First-principles data

Within HSE, ClO₆SrTl in P312 is found to have an arithmetic mean of the Voigt and Reuss shear moduli of 36.07 GPa, a VRH Young's modulus of 95.70 GPa, an elastic stiffness coefficient c11 of 197.6 GPa, an elastic stiffness coefficient c12 of 124.2 GPa, an elastic stiffness coefficient c13 of 41.76 GPa and an elastic stiffness coefficient c33 of 103.5 GPa.
Hf₃S₈Ti in R-3m was studied in r2SCAN+D3(BJ), where its ΔE_f equals -1.8 eV per atom.
MnO₆SrTe in P312 was studied in SCAN+rVV10, where its m_e* equals 1.00 m_0.
Within GGA-PBEsol, beta-CCuNS in R3m (-0.8% uniaxial strain along [11-20]) is found to have a volume of 17 A^3/atom. Experiment gives unstrained CCuNS (Pbca) a volume of 16.53 Å³/atom (diffraction).
As₂BaCu₄ in R-3m (-1.6% biaxial strain in the (0001) plane) was studied in r²SCAN, where its D(E) averaged from about 0.2 eV below to about 0.2 eV above E_F equals 0.269 states/eV per atom, its E_strain equals 6.083 meV atom⁻¹ and its half-trace of the in-plane stress tensor (compression negative) equals -3.137 GPa.
Within mBJ, AgCs₄Li₃Te₈Ti₂ in C2 (-2% biaxial strain in the (001) plane) is found to have a theoretical bandgap energy of 1.7 eV.
AsP₂Sb₃Sc₆ in C2/m (-1.5% biaxial strain in the (010) plane) was studied in OFR2, where its D(E) averaged from about 0.4 eV below to about 0.4 eV above E_F equals 0.209 states/eV per atom.
AgIn₂Sb in Amm2 was studied in PET-OMat-S (machine-learned potential) (remark: without LO-TO splitting), where its top zone-centre optical mode equals 132 cm-1.
Within GLLB-SC, Al₂F₈Hf in C2/m (remark: doubtful) is found to have a reciprocal of the direction-averaged inverse hole effective mass of 3.041 m_0.
Within r²SCAN, Cu₃Ru₂ in R-3m is found to have a density ρ of 10.36 g/cm³, an avg. NN distance r_NN of 2.540 angstrom, an a-axis length of 2.636 angstrom, a c of 31.39 angstrom and an average distance from the Ru site to its 12 nearest neighbors of 2.629 angstrom.
Within SevenNet-l3i5 (machine-learned potential), Al₅AsGaP₅ in Pmm2 is found to have a minimum optical phonon frequency ω_min at the Γ point (imaginary modes negative) of 71.68 cm-1.
CaIrNi in Imma was studied in r2SCAN+rVV10, where its volume equals 16 A^3/atom.
Within GGA-PBEsol, HgMg₂Se₄Zn in R3m is found to have a volume of 26 A^3/atom.
BrClH₂O₂PbSr in P3m1 (+0.8% uniaxial strain along [11-20]) was studied in r²SCAN, where its volume equals 20 A^3/atom.
Within r²SCAN, AuS₂Sb in Pnma (at 3 GPa) is found to have a strong-absorption onset (α = 10 μm⁻¹) of 1.678 eV, a reflectance at 589 nm of 47.24 %, a refractive index n (λ = 589 nm) of 4.683, an optical constant k at λ = 589 nm of 1.790, a refractive index n (λ = 193 nm) of 1.787 and an optical constant k at λ = 193 nm of 1.883.
Within BLYP, MoPd₈V in P4/m (on the lattice of VMoNi8) is found to have a D(E) averaged from about 0.2 eV below to about 0.2 eV above E_F of 0.669 states/eV per atom.